Computed values

* AlCsMo₂O₈ [P3̄m1]: HSE computed band-gap energy 5.4 eV
* GeOS [Cmc21]: HSE computed band-gap energy 4.1 eV
* ordered ZnGe₀.₅Si₀.₅As₂ [P222₁], start: r²SCAN: GW (G0W0@r2SCAN) computed band-gap energy 1.6 eV
* CoLaO₃ [R3̄c]: DD-r2SCANH with spin-orbit coupling computed band-gap energy 1.9 eV [experiment: band gap = 0.6 eV (rhombohedral distorted perovskite)]
* CoO₆Pb₂Ta [C2/m]: r2SCAN+U computed band-gap energy 1.0 eV
* NaBeAs [P-6m2]: r2SCAN+rVV10 computed band-gap energy 0.8 eV
* BrCl₄Cs [P1̄]: HSE computed band-gap energy 3.6 eV
* CsPS₄Zn [I4̄]: HSE computed band-gap energy 4.0 eV
* P₂Pb₂S₆ [P2₁/c]: HSE computed band-gap energy 2.9 eV [experiment: band gap = 2.46 eV (monoclinic)]
* LiMgZn3P3 [Cm]: r²SCAN computed band-gap energy 1.6 eV
* H₂Nb [P6₃mc]: r²SCAN computed band-gap energy 0.0 eV
* AgGaSeTe [I2₁2₁2₁]: r2SCAN+rVV10 computed band-gap energy 0.8 eV
* layered perovskite LaNaO₄Ti: HSE computed band-gap energy 4.2 eV
* Cs2Re2S5 [R-3c]: HSE computed band-gap energy 1.8 eV
* anti-Ruddlesden-Popper Ca₄OSb₂: r²SCAN computed band-gap energy 1.3 eV
* Br₂Mg₂Po [R3̄m]: HSE06+D3 computed band-gap energy 1.5 eV
* BCoTi [P6̄2m]: r²SCAN computed band-gap energy 0.0 eV
* Lu2NiSn6 [Cmmm]: r²SCAN computed band-gap energy 0.0 eV
* scheelite-type O₄SrW: HSE computed band-gap energy 6.2 eV
* PdMo2O7 [C2]: HSE computed band-gap energy 3.2 eV
* O₃STi₂ [C2], start: r²SCAN: GW (G0W0@r2SCAN) computed band-gap energy 1.6 eV
* Co₂FeP₆ [Pnnm]: r²SCAN computed band-gap energy 0.4 eV
* O₆Rb₂TiU [P4mm]: r²SCAN computed band-gap energy 2.0 eV
* BaNb₂O₆ [P3̄1m]: rev-vdW-DF2 computed band-gap energy 3.4 eV [experiment: BaNb2O6 (C2221): band gap = 3.84 eV (powder, diffuse reflectance)]